Computed values

tetragonal Pb2FeMnLa (I-4m2, tetragonal); DFT-r2SCAN (remark: not the ground state); density of states within about 0.2 eV of the Fermi level 0.548 states/eV per atom; spin polarisation near the Fermi level -52.18 %; largest spin moment on one atom 4.113 μB
cubic CdCu2Mg (Fm-3m, cubic), in the unit cell of MgCu2In; mBEEF; density of states within about 0.2 eV of the Fermi level 0.262 states/eV per atom; mean Fermi velocity 12.97 10⁵ m/s
orthorhombic Zn2Ni3CdMg2 (Immm, orthorhombic), in the unit cell of Mg2CdPd3Zn2; DFT-PBEsol; density of states within about 0.2 eV of the Fermi level 0.408 states/eV per atom
rhombohedral SrCaF2 (R-3m, rhombohedral); sX-LDA; density of states within about 0.2 eV of the Fermi level 0.395 states/eV per atom; mean Fermi velocity 2.874 10⁵ m/s
cubic InCu4Co (F-43m, cubic); DFT-r2SCAN (remark: not the ground state); density of states within about 0.2 eV of the Fermi level 0.468 states/eV per atom; spin polarisation near the Fermi level -14.05 %; largest spin moment on one atom 1.993 μB
Nb (Fddd), at 9 GPa; optB88-vdW; density of states within about 0.2 eV of the Fermi level 1.066 states/eV per atom; mean Fermi velocity 5.864 10⁵ m/s
cubic SnCo2Sc (Fm-3m, cubic), at 10 GPa; DFT-HSE06; density of states within about 0.2 eV of the Fermi level 0.638 states/eV per atom; spin polarisation near the Fermi level -64.84 %; largest spin moment on one atom 1.661 μB [measured: SnCo2Sc (Fm-3m) at ambient pressure: ordered moment 0.55 μB (for Co, magnetization at 5 K)]
tetragonal TlTa3 (P4/mmm, tetragonal), at 4.5 GPa; vdW-DF3-opt1; density of states within about 0.2 eV of the Fermi level 0.522 states/eV per atom; mean Fermi velocity 3.658 10⁵ m/s
orthorhombic InSc2Al (Cmcm, orthorhombic); r²SCAN+rVV10+SOC; density of states within about 0.2 eV of the Fermi level 0.499 states/eV per atom
Heusler FeCo2Ge (Fm-3m), +1.6% uniaxial strain along [111]; DFT-HSE06; density of states within about 0.2 eV of the Fermi level 0.118 states/eV per atom; spin polarisation near the Fermi level 99.56 %; largest spin moment on one atom 3.313 μB; energy relative to the unstrained cell 2.817 meV/atom; uniaxial stress, positive in tension 4.781 GPa
trigonal ReVS3Te (P3m1, trigonal), in the unit cell of MoReS3Te; r²SCAN+D3(BJ)-ATM; density of states within about 0.2 eV of the Fermi level 0.519 states/eV per atom; spin polarisation near the Fermi level -34.23 %; largest spin moment on one atom 0.852 μB
MgHfCoGa (F-43m); DFT (LDA); density of states within about 0.2 eV of the Fermi level 0.578 states/eV per atom; mean Fermi velocity 3.029 10⁵ m/s